According to HSE06, Zr2VAl3 (R-3m) (under uniaxial strain of -1.2% in the [0001] direction) has a density of electronic states g(E) within roughly 0.2 eV on either side of the Fermi level of 0.411 states/eV per atom, an electron spin polarization in an energy window around EF of 12.79 % and a max. atomic spin moment ms of 1.983 μ_B.

At the HSE06 level, LaNiAl (P4/nmm) (remark: doubtful: it includes the strain energy of another functional's geometry) shows a heat of formation of -0.48 eV/atom.

According to PBEsol+DMFT, TaPd (P4/nmm) (under uniaxial strain of -0.8% in the [100] direction) has a maximum long-time d-shell magnetic moment in the paramagnetic phase of 0.000 μ_B, a largest instantaneous d-shell magnetic moment of 0.820 μ_B and a quasiparticle mass enhancement of 1.008.

At the TM level, ordered Mg0.25Zn0.75S (C2/m) shows a calculated band-gap energy of 0.53 eV. Measurements on Mg0.25Zn0.75S (alloy, P63mc) find a band gap of 3.95 eV (film, 300 K, optical transmission).

According to PBEsol, CaZn2Al (R-3m) has a Debye temperature (elastic) of 322.6 K.

At the rev-vdW-DF2 level, NbSe2H (R3m) (remark: without LO-TO splitting) shows a highest-frequency Γ mode without LO–TO splitting of 1249 cm-1.

According to PET-OMat-S (machine-learned potential), ScPtCu (I4mm) has a mean atomic volume of 16.2 Å^3/atom.

According to rVV10, Nb3SeTe8 (C2/m) (remark: without LO-TO splitting) has a highest-frequency Γ mode without LO–TO splitting of 223 cm-1.

At the PBEsol level, HoCo3B2 (P6/mmm) (under uniaxial strain of +1.5% in the [11-20] direction) (remark: doubtful) shows a uniaxial stress (tension positive) of 3.928 GPa.

At the DD-r²SCANH level, AlB2N3 (Cm) (pressure: 4 GPa) shows a calculated direct gap Eg,dir of 5.391 eV.

At the PBEsol level, ScIrSi3 (I4mm) shows a mean atomic volume of 16.0 Å^3/atom.

At the PBEsol level, BaIrGe (P4/nmm) shows a lowest Γ-point phonon frequency excluding acoustic modes (imaginary reported as negative) of 68.74 cm-1.

According to PET-OMAD-S (machine-learned potential), cadmium oxide (I4/m) (under uniaxial strain of +2.4% in the [100] direction) (remark: without LO-TO splitting) has a highest-frequency Γ mode without LO–TO splitting of 525 cm-1. As measured, unstrained CdO (rocksalt, Fm-3m) has a highest zone-centre phonon of 262 cm⁻¹ (infrared measurements).

At the r²SCAN level, Ba3MoO6 (C2/m) shows a heat of formation of -2.79 eV/atom.

According to MACE-MPA-0 (machine-learned potential), NiAu4Ag (P4/mmm) (+3% shear strain between [100] and [001]) has a ΔE vs. the undeformed cell of 1.922 meV atom⁻¹ and a shearing stress of 1.222 GPa.

According to r²SCAN+SOC, In3Al2N2As3 (R3m) has a density of electronic states g(E) within roughly 0.2 eV on either side of the Fermi level of 0.116 states/eV per atom.

According to PBEsol, Ru3Zn (P-6m2) has a Debye temperature (elastic) of 499.3 K.

According to WC, CaScTaCu2 (I-4m2) (remark: doubtful: it relaxed to a cell whose proportions differ from the given one's by over 8%) has a calculated band-gap energy of 0.00 eV.

At the HSE06 level, SiC (I212121) (at 5 GPa) shows a mean atomic volume of 10.6 Å^3/atom. Experiment gives SiC (24-layer polytype, R3m) at ambient pressure a volume of 10.37 Å³/atom (diffraction).

According to r²SCAN, hafnium oxide (Pnma) (remark: doubtful: two programs disagree under PBEsol) has a heat of formation of -3.77 eV/atom. Experimentally, HfO2 (phase not stated) has a formation enthalpy of -271 kcal/mol, or -3.92 eV/atom (298 K).

According to HISS, ordered Ta0.5Nb0.5W (C2/m) has a density of electronic states g(E) within roughly 0.2 eV on either side of the Fermi level of 0.660 states/eV per atom and an average electron speed at the Fermi level of 6.698 10⁵ m/s.

According to r²SCAN, rhombohedral tricalcium silicate (R3m) (under uniaxial strain of +0.5% in the [0001] direction) (remark: without LO-TO splitting) has a highest-frequency Γ mode without LO–TO splitting of 967 cm-1.

According to HSE06, RhSn2 (I4/mcm) (+1% biaxial strain in the (110) plane) has a density of electronic states g(E) within roughly 0.2 eV on either side of the Fermi level of 0.307 states/eV per atom, a ΔE vs. the undeformed cell of 2.864 meV atom⁻¹ and an average in-plane stress (σxx + σyy)/2 (tensile > 0) of 2.257 GPa.

At the r²SCAN level, Ba4Sn3GeO12 (P1) shows a heat of formation of -2.33 eV/atom.